At the evGW0@PBEsol level, KZn2GaSe4 [I-4, #82] shows a theoretical band gap of 1.62 eV. According to r²SCAN, Ta5Pt3 [Cmmm] has a crystallographic density Dx of 18.47 g/cc, a nearest-neighbor distance averaged over all atoms of 2.791 Å, a lattice parameter a of 7.694 Å, a cell length b of 8.425 Å, a c-axis lattice parameter of 4.132 Å and an avg. 1NN shell distance (Ta site) of 2.854 Å. According to PBEsol, hexagonal perovskite BaNiO3 ((10-10)-plane biaxial strain: +1.5%) has a theoretical band gap of 1.01 eV. At the PBEsol+DMFT level, ZrV2C2 [R-3m, #166] shows a maximum long-time d-shell magnetic moment in the paramagnetic phase of 0.119 Bohr magnetons, a largest instantaneous d-electron local moment of 1.752 Bohr magnetons and a quasiparticle mass enhancement 1/Z of 1.185. According to rev-vdW-DF2, TeSe2 [C2/m, #12] (-4.5% (100) biaxial strain, out-of-plane dimension fixed) has a ΔE vs. the undeformed cell of 33.68 meV/atom and a mean biaxial stress (tension positive) of -4.067 GPa. At the PBEsol level, Mg2Hg4SeS5 [Cm, #8] (remark: doubtful) shows a mean electronic dielectric constant ε∞ of 7.660 and a n_avg (long-wavelength limit, mean over directions) of 2.768. According to HSE06, WSe3 [Pbcm] has a ΔHf of 0.09 eV/atom. At the MN15-L level, RbLi2P [R-3m, #166] shows a mh* (harmonic average over directions) of 0.556 m_e. At the SevenNet-0 (machine-learned potential) level, MgYScCo2 [I-4m2, #119] shows an isotropic shear modulus μ (Hill approximation) of 24.79 GPa, an E_Hill of 68.31 GPa, a C11 of 111.3 GPa, a C12 of 86.64 GPa, a C13 of 73.71 GPa and a C33 of 153.3 GPa. According to r²SCAN, MgGeAs2 [I-42d, #122] has a crystallographic density Dx of 4.158 g/cc, a nearest-neighbor distance averaged over all atoms of 2.482 Å, a lattice parameter a of 5.957 Å, a c-axis lattice parameter of 11.11 Å and an average distance between Ge and its 4 nearest neighbours of 2.439 Å. At the SevenNet-0+D3(BJ) (machine-learned potential) level, LiTl4F5 [I4/m, #87] shows a ΔHf of -1.97 eV/atom. At the PBEsol level, TiZrGe2As2 [P4mm, #99] shows an atomic volume of 17.3 Å³ per atom. At the BEEF-vdW level, L12 TiRh3 (uniaxial strain ε = +3% along [111]) shows an average DOS within approximately ±0.2 eV of the Fermi level of 1.002 states/eV per atom, a mean Fermi velocity ⟨vF⟩ of 3.797 10⁵ m/s, a ΔE vs. the undeformed cell of 14.35 meV/atom and a σ (uniaxial, tension positive) of 10.77 GPa. At the r²SCAN level, MoV2N [C2/m, #12] shows an average DOS within approximately ±0.2 eV of the Fermi level of 0.682 states/eV per atom, a mean Fermi velocity ⟨vF⟩ of 3.895 10⁵ m/s, a direction-averaged ωp of 5.353 eV and a direction-averaged ρλ of 7.981 10⁻¹⁶ Ω m². According to HSE06, Ti2VNi [P4/mmm, #123] has a theoretical band gap of 0.00 eV. According to HSE06, CdGdPtGe2 [I-4m2, #119] has a theoretical band gap of 0.00 eV. At the HSE06 level, La2RuC [Immm] (remark: doubtful: it includes the strain energy of another functional's geometry) shows a ΔHf of -0.26 eV/atom. According to SevenNet-l3i5 (machine-learned potential), Mn3Ge4S3Se4 [R3m, #160] (remark: not the ground state) has a ΔHf of -0.27 eV/atom. At the PET-OMAD-S (machine-learned potential) level, Y3Ag2In [P4/mmm, #123] shows a bulk modulus of 65 GPa. At the PBEsol level, Li2LaBiSe2S2 [P2/m, #10] (remark: doubtful: the cell and its end members may not have kept one structure) shows an enthalpy of mixing ΔH_mix from the P2/m end members Li2LaBiSe4 and Li2LaBiS4 of 20.46 meV/atom. At the WC level, Ca3Ni2O5 [Immm] shows an average DOS within approximately ±0.2 eV of the Fermi level of 0.471 states/eV per atom, a spin polarisation in the vicinity of the Fermi level of -54.96 % and a largest atomic spin magnetic moment of 0.278 Bohr magnetons. At the PBEsol level, CaSi2Al2 [P4/nmm, #129] shows an atomic volume of 19.6 Å³ per atom. As measured, CaSi2Al2 (P-3m1) has a volume of 21.11 Å³/atom (diffraction). According to MVS, CoPt2Sn [P4/mmm, #123] (keeping the RhPt2Sn lattice) has a net magnetic moment μ of 0.48 μB/atom. According to r²SCAN, HfSiO4 [I41/amd, #141] (under 10 GPa) has a lowest q = 0 optical phonon frequency ν_opt (minus sign if imaginary) of 108.9 cm^-1, an average κL at 300 K of 25.08 W m-1 K-1, a lattice thermal conductivity perpendicular to the c axis at 300 K of 25.29 W m-1 K-1, a c-axis phonon thermal conductivity κph at T = 300 K of 24.66 W m-1 K-1 and a directionally averaged lattice thermal conductivity at 300 K without isotope scattering of 25.26 W m-1 K-1. When HfSiO4 (I41/amd) at ambient pressure is measured, the thermal conductivity is 13.3 W/(m K) (polycrystal, 97.6% dense, 303 K, laser flash and hot disk).